Calculated properties

## orthorhombic CaLa₂Ni₂ (space group Cmmm, orthorhombic)
r2SCAN+rVV10 results
average volume per atom: 26.2 Å^3/atom

## monoclinic Nb₄Pd₄SiGe₃ (space group Pm, monoclinic)
PBEsol results
average volume per atom: 15.4 Å^3/atom

## monoclinic ZnIn₄Sb₄Se (space group Cm, monoclinic)
PBEsol results
average volume per atom: 32.5 Å^3/atom

## Pt3Te2Se (space group R32)
r2SCAN results
average volume per atom: 20.9 Å^3/atom

## trigonal Li₂NbF₆ (space group P-31m, trigonal)
PET-MAD-S 1.6 (machine-learned potential) results
average volume per atom: 10.6 Å^3/atom
observed: volume = 10.95 Å³/atom (diffraction)

## monoclinic Ta₃NbPt₄Si₄ (space group Pm, monoclinic)
r2SCAN results
average volume per atom: 15.1 Å^3/atom

## Ni2ZrGe2 (space group P4/nmm)
PBEsol results
average volume per atom: 14.4 Å^3/atom

## monoclinic Co₃AlCu₃ (space group Cm, monoclinic)
EAM (force field) results
average volume per atom: 12.1 Å^3/atom

## tetragonal Ti₃FeRh₂ (space group P4/mmm, tetragonal)
PBEsol results
average volume per atom: 13.8 Å^3/atom

## orthorhombic K₂TlPO₄ (space group Imm2, orthorhombic)
HSE06 results
average volume per atom: 17.7 Å^3/atom

## hexagonal TaMoN₂ (space group P-6m2, hexagonal)
PBEsol results
average volume per atom: 10.2 Å^3/atom

## orthorhombic Sr₂MgSb₂ (space group Cmc2₁, orthorhombic)
SOGGA results
average volume per atom: 32.8 Å^3/atom

## orthorhombic Ag₂Cu₇Al₃ (space group Imm2, orthorhombic)
EAM (force field) results
average volume per atom: 14.3 Å^3/atom

## monoclinic PtPdSi₂ (space group P2₁/m, monoclinic)
r2SCAN results
average volume per atom: 15.0 Å^3/atom

## hexagonal BeHfSi (space group P6₃/mmc, hexagonal)
GAM results
average volume per atom: 13.2 Å^3/atom

## monoclinic BiSb₃O₂S₄ (space group Cm, monoclinic)
WC results
average volume per atom: 21.2 Å^3/atom